First-principles data

Formula; Space group; Case; Method; Result; lab value
RuAlN2; P-4m2; -; PBEsol; "crystal density 6.006 g cm⁻³; average distance from each atom to its closest neighbor 1.891 Å; cell length a 2.930 Å; c-axis length 5.027 Å; avg. NN distance at the Ru site (4 neighbors) 2.016 Å"; -
Hf2CP; R3m; -; SevenNet-0 (machine-learned potential); V/N 19 Å³/atom; -
LiGaGe; F-43m; -; PET-OMAD-S (machine-learned potential); K0 53 GPa; -
TiSiC2; R3m; +2% biaxial strain in the (0001) plane, other dimensions held; WC; computed electronic band gap 1.3 eV; -
LuAuGe; P63mc; in the LaAuGe lattice; r²SCAN; density of electronic states g(E) within roughly 0.2 eV on either side of the Fermi level 0.302 states/eV per atom; -
beta-brass (CuZn); Pm-3m; -; r²SCAN; "electron-phonon coupling parameter 0.300; electron mean free path at room temperature 18.50 nm"; -
Hf2TaC2N; P-3m1; -; SevenNet-l3i5 (machine-learned potential); "Hill shear modulus 138.5 GPa; modulus of elasticity (Hill average) 354.4 GPa; elastic stiffness constant C11 443.2 GPa; elastic stiffness constant C12 176.8 GPa; elastic stiffness constant C13 183.3 GPa; elastic stiffness constant C33 439.3 GPa"; -
w-AlN; -; 4 GPa; PET-OMat-S (machine-learned potential); V/N 10 Å³/atom; AlN (P63mc) at ambient pressure: volume 10.43 Å³/atom (diffraction)